Simulation summary

formula  symmetry  case  theory  remark  result  experimental value
WRh7  Fm-3m  -  DFT (r2SCAN)  -  formation energy per atom -0.1 eV/atom  -
Ag₄O₃ (101) surface  I4₁/amd  -  DFT (r2SCAN)  -  specific surface energy 0.6 J m-2  -
Cu₂SnTe₂S  Imm2  -  r2SCAN+rVV10  -  D_calc 5.85 g/cm3; decomposition energy (negative if stable) 44 meV/atom; cohesive energy 3.52 eV/atom; total DOS at the Fermi energy 0.17 per eV per atom  -
LuPtP  Pnma  -  DFT (r2SCAN)  -  magnetization M 0.0 μ_B/atom  -
hexagonal trinickel nitride  -  Heᵢ center  DFT (r2SCAN)  -  E_b of one added He atom -3.62 eV; partial atomic volume of a single added He atom 5.6 Å³; net spin moment change of the simulation cell after inserting one helium atom 0.00 μB  -
Mn₃ClF₅  Cmmm  -  r2SCAN+U  -  largest atom-resolved magnetic moment 4.30 μB; volume magnetization μ_0M 0.00 T; energy advantage of parallel spin alignment over the best alternative arrangement -20 meV per magnetic atom  -
Sc2O  I41/amd  -  DFT (r2SCAN)  -  magnetization M 0.0 μ_B/atom  -
RaCoO₃  C2/m  -  DFT (r2SCAN)  -  D_calc 8.31 g/cm3; decomposition energy (negative if stable) 81 meV/atom; cohesive energy 4.85 eV/atom  -
Sn₃S₄  C2/m  Liᵢ center  a hydrogen-like model (on r2SCAN+rVV10's band mass)  a hydrogen-like estimate  donor level below the CBM 0.00 eV; energy separation between the deepest defect level and the nearest band edge 0.00 eV  -
Ca₂LaAgF₈  I4/mmm  Se_{F} center  r2SCAN, against HSE06's band edges  -  acceptor transition level relative to the valence band maximum 2.62 eV; energy separation between the deepest defect level and the nearest band edge 2.62 eV; defect-related photoluminescence (PL) peak energy 1.78 eV; classical barrier for nonradiative carrier capture 0.69 eV  -
UNb₂O₇  Cmcm  -  DFT (r2SCAN)  -  formation energy per atom -3.1 eV/atom  -
Heusler Co₂FeGe (110) surface  -  -  RPBE  -  N adsorption energy (RPBE) -0.18 eV  -
MgPd₇Se₁₆O₄₀  P1̄  -  HSE06+D3  -  formation energy per atom -0.7 eV/atom  -
thallium tantalum selenide  I4̄3m  -  hybrid DFT (HSE06)  -  calculated E_g (direct) 2.91 eV  -
AlTeI  Pnma  -  r2SCAN+rVV10  -  magnetization M 0.0 μ_B/atom  -
Rb₂Hg₃Se₄  Ibam  -  r2SCAN+rVV10  -  average volume per atom 30 Å³ per atom  -
ScInS₃  Cmc2₁  -  DD-r2SCANH with spin-orbit coupling  -  calculated VBM–CBM gap 3.0 eV  -
Ca₄Sb₂Te  I4̄2d  -  the study of doping limits (r2SCAN+rVV10, against HSE06's band edges)  -  p-type pinning level E_pin − E_VBM -0.05 eV; n-type doping limit below the CBM 0.92 eV; lower of the n-type and p-type doping limits -0.05 eV  -
silver hexafluoroarsenate(V)  R3̄  (202̄5) surface  DD-RSH-CAM, as a correction to r2SCAN+rVV10  a learned potential puts a cut that couldn't be used 0.35 J/m² lower  IP (DD-RSH-CAM) 10.67 eV; E_vac − E_CBM (DD-RSH-CAM) 2.32 eV  -
HfTiZnN  Cmcm  -  RPA on RPBE's orbitals, for r2SCAN's lowest face  -  γ_RPA 1.79 J m-2  -
NaInTe2  Ibam  -  r2SCAN+rVV10  -  magnetization M 0.0 μ_B/atom  -
MgCd₄Te₅ (210) surface  I4̄  -  DFT (r2SCAN)  -  E_vac − E_VBM 5.6 eV  -
monoclinic Y₂MoO₆  -  -  hybrid DFT (HSE06)  -  average volume per atom 13 Å³ per atom  volume = 12.70 Å³/atom (diffraction)
mullite-type Bi₂Fe₄O₉  -  -  r2SCAN+U  -  D_calc 6.35 g/cm3; decomposition energy (negative if stable) 0 meV/atom  density = 6.51 g/cm³ (orthorhombic, ceramic)